Calculated properties

crystal & space group & case & method & result & lab value \\
\hline
CuSe & No. 131 & - & MACE-MPA-0 (machine-learned potential) & V/N 21.2 Å³/atom & CuSe (P63/mmc): volume = 19.31 Å³/atom (diffraction) \\
AlAsGaSb & No. 160 & biaxially strained by -1% in the (0001) plane & GGA-PBE & strain perpendicular to the (0001) plane 0.479 % & - \\